1. Rh2Si (100) (Pnma), 8.0 Å thick: r2SCAN density of states within about 0.2 eV of the Fermi energy 0.671 states/eV per atom
2. Fe3ZnC (Pm-3m), neutral C vacancy, 35-atom cell, from the pure elements: PBEsol formation energy 0.4 eV
3. Hf5Se7Te3 (P3m1), neutral vacant Te site (site 1 of 3), 45-atom host supercell, chemical potentials taken from the elemental phases: PET-OMAD-S (machine-learned potential) (remark: doubtful: it includes the strain energy of another functional's geometry) formation energy 2.5 eV
4. CuSnBaSe3 (010) (P21/m), 8.3 Å thick: PBEsol ionization potential 4.1 eV
5. Al5ZrSc2 (I4/mmm): SevenNet-0 (machine-learned potential) lowest optical phonon frequency at Γ (imaginary shown as negative) 119.1 cm-1
6. Y4SiAs2Se (I-4m2), (100) surface, 8.6 Å film: SOGGA (remark: doubtful: it includes the strain energy of another functional's geometry) surface energy per unit area 0.8 J m⁻²
7. MoSi2-type Ti2Pd (I4/mmm), Sc substituting for Ti, 1 in 18: HSE06 density of states within about 0.4 eV of the Fermi energy 0.523 states/eV per atom
8. ScInN2 (Pmc21), (010) surface, 18.3 Å film: HISS computed minimum direct band gap 3.282 eV
9. TlBaSb (10-10) (P63mc), 16.7 Å thick: PBEsol mean nearest-neighbour distance 3.148 Å, vertical distance between the film's topmost and bottommost nuclei 15.55 Å, shortest interatomic distance d_min 3.012 Å
10. ScVO4 (P2/c), (010) surface, 15.6 Å film: HISS computed minimum direct band gap 4.314 eV; vs measured: bulk ScVO4 (I41/amd): optical gap = 3.49 eV (77 K, lowest band of the luminescence excitation spectrum)
11. AlZnYLa (F-43m), substitutional Zr on the La site, 1 in every 8 substituted: r2SCAN+SOC density of states within about 0.4 eV of the Fermi energy 0.655 states/eV per atom
12. L10 CuAu: r2SCAN density of states within about 0.4 eV of the Fermi energy 0.287 states/eV per atom
13. NiIr (R-3m), substitutional Au on the Ni site, 1 in every 16 substituted: r2SCAN density of states within about 0.4 eV of the Fermi energy 1.345 states/eV per atom
14. AlCoMn2 (F-43m), substitutional Sb on the Al site, with 6.25% antimony: r2SCAN unit-cell edge length a 5.929 Å, ⟨dNN⟩ (dopant site, 8-fold coordination) 2.644 Å, relative change in volume per atom 1.154 %
15. Eu2O2S (11-20) (P-3m1), 3.8 Å thick: PBEsol+SOC surface energy per unit area 1.0 J m⁻²
16. LaO2 (Immm), substitutional Zr on the La site, 1 in every 10 substituted: HSE06 energy of substitution 1.6 eV
17. AlAgZr (001) (Cmcm), 10.8 Å thick: r2SCAN density of states within about 0.2 eV of the Fermi energy 0.611 states/eV per atom
18. NiIrZr2Ge4 (Pm): PBEsol V/N 17 Å3/atom
19. Co2B (dicobalt boride) (I4/mcm), substitutional Mo on the Co site, 1 in every 16 substituted: r2SCAN density of states within about 0.4 eV of the Fermi energy 0.712 states/eV per atom, spin polarization near the Fermi level -44.96 %, M_tot per cell 17.64 μB, largest single-site spin moment (m_max) 1.557 μB
20. cubic perovskite MoBaO3: PBEsol+DMFT largest lasting magnetic moment of any d shell in the paramagnetic regime 0.472 μB, maximum equal-time d-shell moment 1.789 μB
21. FrHPo (Amm2): PBEsol (remark: without LO-TO splitting) highest Γ-point phonon frequency 3972 cm-1
22. Ni5CoRh4 (100) (C2/m), 12.8 Å thick: r2SCAN surface energy per unit area 2.3 J m⁻²
23. Ga4Ti2Sc (101) (I4/mmm), 12.5 Å thick: r2SCAN+SOC (remark: doubtful: it includes the strain energy of another functional's geometry) surface energy per unit area 1.5 J m⁻²
24. LiAgMoO4 (I-4): PET-MAD-S 1.6 (machine-learned potential) G_Hill 10.41 GPa, polycrystalline Young's modulus (Hill) 28.88 GPa, c11 52.38 GPa, c12 33.99 GPa, c13 39.31 GPa, c33 55.70 GPa